DFT results

| crystal | space group | system | method | remark | result | expt. |
|---|---|---|---|---|---|---|
| Tl2BiAsTe4 | P2/m | Sn substituting for As, 1 in 4 | N12 | - | substitution energy E_sub -0.58 eV | - |
| Pd2PtTe3Se3 | - | neutral Se vacancy (V_{Se}) in a sheet, 36-atom cell | HSE12 | - | computed largest E_g near the Fermi energy 0.648 eV; computed occupied-unoccupied gap 0.648 eV | - |
| Bi2O2BrI | P4mm | isolated sheet, 1 layer | PBEsol+D3(BJ) | doubtful | VBM depth below vacuum 6.44 eV | - |
| Ca6ZrSe8 (calcium zirconium selenide) | Fm-3m | neutral H in an interstitial position (H_{i}), 30-atom cell, from the pure elements | SevenNet-0 (machine-learned potential) | - | E_form 0.65 eV | - |
| MgCo6AsP3 | P-6m2 | Fe substituting for Co (4-fold site), 1 in 18 | r²SCAN | doubtful: the cells may be in different spin or electronic states, so their differences needn't come from the stated change | unit cell dimension a 6.613 Å; c-axis lattice parameter 3.371 Å; mean dopant–neighbour distance over the 4 closest atoms 2.241 Å; relative change in mean atomic volume 0.612 % | - |
| intermetallic PtNi6Zn2 (100) surface | C2/m | 15.1 Å film | r²SCAN | - | D(E) averaged from about 0.2 eV below to about 0.2 eV above E_F 0.810 states/eV per atom; spin polarization ratio near the Fermi energy -49.78 %; maximum atom-resolved spin moment 0.949 μB | - |
| Al3Ga5P2As6 | Pm | neutral P vacancy (V_{P}) (next to 2 Al and 2 Ga), 32-atom cell | GGA-PBEsol | doubtful | net spin magnetization integrated over the cell 0.333 μB; maximum atom-resolved spin moment 0.033 μB | - |
| caesium hexachloroosmate (111) surface | Fm-3m | 11.7 Å film | LDA | doubtful: it includes the strain energy of another functional's geometry | E_surf 0.14 J/m² | - |
| intermetallic WCo2Ni | P4/mmm | - | r²SCAN | doubtful: the average over energy may be far from the value at the Fermi level itself, and can even change the other way | D(E) averaged from about 0.4 eV below to about 0.4 eV above E_F 0.802 states/eV per atom | - |
| CdHg2Zn2S5 (cadmium mercury zinc sulfide) | Cm | - | r²SCAN | - | E_form -0.61 eV per atom | - |
| CdSnO3 | Pnma | - | HSE | - | computed largest E_g near the Fermi energy 2.571 eV; computed occupied-unoccupied gap 2.571 eV | optical gap 3.0 eV (at an unstated temperature) |
| intermetallic TiCoSn | P63/mmc | neutral Ti on the Co site (Ti_{Co}), 36-atom cell, from the pure elements | GGA-PBEsol | doubtful | E_form 0.48 eV | - |
| Pd2B (palladium boride) | Pnnm | Al incorporated on the B sublattice (Al_{B}), 1 in 8 | GGA-PBEsol | - | substitution energy E_sub 0.02 eV | - |
| intermetallic Rh4Ni (001) surface | Immm | 6.6 Å film | r2SCAN+SOC | - | D(E) averaged from about 0.2 eV below to about 0.2 eV above E_F 1.089 states/eV per atom; maximum atom-resolved spin moment 0.963 μB; largest absolute orbital contribution to an atom's magnetic moment 0.091 μB | - |
| Pd2Co2Ni2Ge3 (palladium cobalt nickel germanide) | Amm2 | - | SOGGA | - | net magnetization 0.05 μB/atom | - |
| cubic aluminum phosphide | - | - | HSE06@PBE | - | computed band gap 2.30 eV | band gap 2.5 eV (sphalerite, 298 K) |
| Ge2MnTe4 | R-3m | Sn incorporated on the Mn sublattice (Sn_{Mn}), 1 in 4 | HSE | - | net spin magnetization integrated over the cell 10.88 μB; maximum atom-resolved spin moment 4.323 μB | - |
| ZnHgSSe | Pm | - | HSE | - | unit cell dimension a 6.691 Å; unit-cell edge length b 4.081 Å; c-axis lattice parameter 7.151 Å | - |
| TiRh2Ni | P4/mmm | Cu substituting for Ni, 1 in 8 | HSE | - | D(E) averaged from about 0.4 eV below to about 0.4 eV above E_F 0.611 states/eV per atom | - |
| Sc3Y3P2As3Sb | Cm | - | r²SCAN | - | computed band gap 0.00 eV | - |
| Sc4RhCo2Zn | R-3m | Ni substituting for Rh, 1 in 4 | r²SCAN | - | substitution energy E_sub 1.14 eV | - |
| Mg4ZnSe5 (magnesium zinc selenide) | I-4m2 | (100) facet, 4.1 Å film | GGA-PBEsol | - | electron affinity (EA) 3.47 eV | - |
| MgZr3Pt2PdAl2 | Cm | - | GGA-PBEsol | - | D(E) averaged from about 0.4 eV below to about 0.4 eV above E_F 0.567 states/eV per atom | - |
| Bi2OS2 | C2/m | - | r2SCAN+D3(BJ) | - | computed band gap 1.71 eV | Bi2OS2 (P4/nmm): optical gap 0.99 eV (from a Tauc plot that assumes a direct transition, at an unstated temperature, by diffuse reflectance, on a powder) |
| Mn4Co8PbSb3 (manganese cobalt lead antimonide) | Pm-3m | - | PBEsol+DMFT | - | long-time d-shell moment in the paramagnet (maximum over sites) 3.624 μB; largest instantaneous d-shell magnetic moment 3.757 μB | - |
| intermetallic NbNi2 | P63/mmc | - | SG4 | - | D(E) averaged from about 0.4 eV below to about 0.4 eV above E_F 1.362 states/eV per atom | - |
| β-lanthanum disulfide | - | - | GW (G₀W₀@r2SCAN) | - | computed largest E_g near the Fermi energy 1.279 eV; computed occupied-unoccupied gap 1.279 eV | - |
| intermetallic HfPtCuIn | F-43m | - | GGA-PBEsol | - | D(E) averaged from about 0.2 eV below to about 0.2 eV above E_F 0.372 states/eV per atom; mean Fermi velocity ⟨v_F⟩ 4.676 10⁵ m/s; G_VRH 39.54 GPa; VRH Young's modulus 109.8 GPa; elastic constant C11 181.8 GPa; elastic constant C12 156.3 GPa | - |
| SrPdP (strontium palladium phosphide) | I41md | O incorporated on the P sublattice (O_{P}), 1 in 10 | r²SCAN | - | D(E) averaged from about 0.4 eV below to about 0.4 eV above E_F 0.404 states/eV per atom | - |
| Al3Ga3PSb5 | Pmm2 | neutral Al vacancy (V_{Al}) (site 3 of 3), 24-atom cell | r²SCAN | - | average displacement of first-nearest-neighbor atoms away from the defect site -0.234 Å; largest host-atom relaxation distance 0.260 Å | - |
| Pd7SnGe2 | I4/mmm | (100) surface, 8.0 Å film | GGA-PBEsol | - | E_surf 1.44 J/m² | - |
| intermetallic YZrBi | I4/mmm | - | GGA-PBEsol | without LO-TO splitting | ω_max(Γ) 205 1/cm | - |